{"formula": "monoclinic Hf₂Ti₃Si₄", "sg": "P2₁/c", "case": "(302̄) surface plane", "xc": "r²SCAN", "work function Φ [eV]": 3.98}
{"formula": "hexagonal Ti₅Sb₃", "sg": "P6₃/mcm", "case": "(101̄0) surface plane", "xc": "r²SCAN", "work function Φ [eV]": 4.30}
{"formula": "triclinic ZnMoO₄", "case": "Ag interstitial defect", "xc": "r2SCAN, against HSE06's band edges", "donor CTL below the CB minimum [eV]": 0.78, "acceptor charge transition level referenced to the VBM [eV]": 4.79, "min(ET − EV, EC − ET) for the deepest defect level [eV]": 0.92}
{"formula": "hexagonal Nb₂Co₃Si", "sg": "P6₃/mmc", "xc": "r²SCAN", "mass per unit volume [g cm⁻³]": 8.58, "decomposition energy (negative if stable) [meV/atom]": 32, "crystal binding energy relative to isolated atoms [eV atom⁻¹]": 5.64, "DOS(EF) [per eV per atom]": 0.97}
{"formula": "tetragonal AgMn₃₁N₃₂", "sg": "I4/mmm", "xc": "r²SCAN", "mass per unit volume [g cm⁻³]": 6.31, "decomposition energy (negative if stable) [meV/atom]": 46, "crystal binding energy relative to isolated atoms [eV atom⁻¹]": 4.53, "DOS(EF) [per eV per atom]": 0.28}
{"formula": "tetragonal YVO₄", "sg": "I4₁/amd", "case": "pH: 7", "xc": "a Pourbaix diagram (r2SCAN, with tabulated energies of ions and oxides)", "energy above the Pourbaix hull at pH = 7 and E = 1.23 V [eV atom⁻¹]": 0.00, "proportion of atoms other than O and H forming aqueous or gaseous species at 1.23 V and pH 7 [%]": 0.00, "volume of O-bearing solid corrosion products normalized to the volume of material consumed (pH 7, 1.23 V)": 0.0}
{"formula": "tetragonal ScRuIn", "sg": "I4mm", "xc": "r²SCAN", "bulk modulus B [GPa]": 125}
{"formula": "tetragonal MgIn₂SnAs₄", "sg": "I4̄2m", "case": "S interstitial defect", "xc": "the study of a defect (r2SCAN+rVV10, against HSE06's band edges)", "E_f(defect) at EF = (EV + EC)/2 for the most favorable chemical potentials [eV]": 2.85, "interstitial E_f at EF = Eg/2 (elemental chemical potential) [eV]": 0.85}
{"formula": "tetragonal In₂GeTe", "sg": "I4̄2d", "xc": "HSE06", "computed bandgap energy [eV]": 0.41}
{"formula": "orthorhombic Ag₂GeS₃", "sg": "Cmc2₁", "case": "(100) surface plane", "xc": "RPBE", "remark": "relaxed again to a volume 10% larger than its try's", "hydrogen adsorption energy calculated with the RPBE functional [eV]": 1.13}
{"formula": "orthorhombic Pt₅In₂", "sg": "Cccm", "case": "(130) surface plane", "xc": "r²SCAN", "work function Φ [eV]": 4.97}
{"formula": "rutile SnO2", "sg": "P42/mnm", "xc": "rev-vdW-DF2", "V/N [Å³/atom]": 12.4, "experiment": "volume 11.91 Å³/atom (diffraction)"}
{"formula": "triclinic In₂₄Al₇SbN₃₂", "sg": "P1", "xc": "HSEsol", "magnetic moment per atom [μB per atom]": 0.00}
{"formula": "ZrNBr", "sg": "Pmmn", "xc": "HSE06", "computed direct band gap [eV]": 2.88}
{"formula": "Cs3In2Cl9", "sg": "R-3c", "xc": "HSE06", "heat of formation [eV atom⁻¹]": -1.70}
{"formula": "rhombohedral La₂Zn₁₇", "sg": "R3̄m", "xc": "r²SCAN", "bulk modulus B [GPa]": 88}
{"formula": "Rb3Nb(O2)4", "sg": "I-42m", "xc": "DD-r2SCANH with spin-orbit coupling", "computed bandgap energy [eV]": 7.02}
{"formula": "HfPd4Au4", "sg": "I4/mmm", "case": "(110) surface", "xc": "RPBE", "work function Φ [eV]": 4.66}
{"formula": "orthorhombic Ba₂CoO₄", "sg": "Pnma", "xc": "r²SCAN", "mass per unit volume [g cm⁻³]": 5.62, "decomposition energy (negative if stable) [meV/atom]": -11, "crystal binding energy relative to isolated atoms [eV atom⁻¹]": 5.17}
{"formula": "tetragonal ZrIn", "sg": "P4/mmm", "case": "(101) surface plane", "xc": "r²SCAN", "adsorption energy of the undissociated H₂O molecule with the r²SCAN meta-GGA [eV]": -0.80}
{"formula": "rhombohedral Ta₂Mo₂O₁₁", "sg": "R3̄m", "xc": "DD-r2SCANH with spin-orbit coupling", "computed bandgap energy [eV]": 4.91}
{"formula": "tetragonal Fe₂Ir", "sg": "I4/mmm", "xc": "r²SCAN", "mass per unit volume [g cm⁻³]": 12.97, "decomposition energy (negative if stable) [meV/atom]": 10, "crystal binding energy relative to isolated atoms [eV atom⁻¹]": 5.65, "DOS(EF) [per eV per atom]": 0.50}
{"formula": "triclinic AgZn₁₆Si₁₅O₄₈", "sg": "P1", "xc": "r²SCAN", "heat of formation [eV atom⁻¹]": -2.31}
{"formula": "CrAsO4", "sg": "Pnma", "xc": "r2SCAN+U", "heat of formation [eV atom⁻¹]": -1.82, "experiment": "CrAsO4 (phase not stated): formation enthalpy -1062.1 kJ/mol (298.15 K)"}